Simulation summary

formula  symmetry  system  method  remark  result  expt.
Ge₃Sn₄  R3m  -  PET-OMat-S (machine-learned potential)  -  V/N 31 A^3/atom  -
RbPbH₂  C2  -  MACE-MPA-0 (machine-learned potential)  -  softest optical mode frequency at q = 0 (negative if unstable) 33.26 cm⁻¹  -
RuAl2  I4/mmm  -  r2SCAN meta-GGA  -  elastic stiffness constant C44 183.0 GPa; Hill-averaged Poisson ratio 0.203; polycrystalline P-wave velocity 7.664 km s⁻¹; polycrystalline transverse sound velocity 4.679 km s⁻¹; θD^el 642.9 K  RuAl2 (orthorhombic TiSi2 type, Fddd): Debye temperature 520 K (ceramic, from elastic constants, ultrasonic pulse echo)
YNbO₄  P2/c  +2.4% strain along [100], no Poisson relaxation  DFT (PBEsol)  without LO-TO splitting  highest optical phonon frequency at Γ 774 cm⁻¹  unstrained YNbO4 (M fergusonite (monoclinic), C2/c): highest zone-centre phonon 815 cm⁻¹ (powder, Raman-active modes only, Raman spectroscopy)
Y₄Zr₃TaAs₄  C2/m  -  DFT (PBEsol)  -  polycrystalline P-wave velocity 4.979 km s⁻¹; polycrystalline transverse sound velocity 2.785 km s⁻¹; θD^el 334.8 K  -
Zr8LiPdAg2  I4/mmm  -  DFT (PBEsol)  -  density of electronic states g(E) within roughly 0.4 eV on either side of the Fermi level 0.745 states/eV per atom  -
B₅Bi₂As₂Sb  R3m  ε_biax = +2% in the (0001) plane  r2SCAN meta-GGA  -  a-axis lattice constant 3.726 angstrom; cell parameter along the c axis 44.65 angstrom; ρ 6.902 g/cm^3; mean nearest-neighbor separation 2.186 angstrom; shortest center-to-vertex distance in the Sb coordination polyhedron 2.251 angstrom; longest Sb bond length in the first coordination shell 2.281 angstrom  -
SnCO2Cl  C2/m  -  r²SCAN+rVV10  doubtful  me* 4.08 m_e  -
CaIr2Al3  P4/mmm  -  TM  -  ΔEf -0.6 eV atom⁻¹  -
Fe2P2O7  C2/m  -  GAM  -  V/N 11 A^3/atom  Fe2P2O7 (P21/c): volume 10.37 Å³/atom (296 K, diffraction)
SrO2  Cmcm  +2.25% uniaxial strain along [001]  r2SCAN meta-GGA  -  E_strain 3.934 meV/atom; uniaxial stress σ (positive in tension) 3.120 GPa  -
Zn₃Mg₂STe₄  R3m  with the lattice vectors of Cd₃Mg₂STe₄  HSE06 hybrid DFT  -  softest optical mode frequency at q = 0 (negative if unstable) -33.37 cm⁻¹  -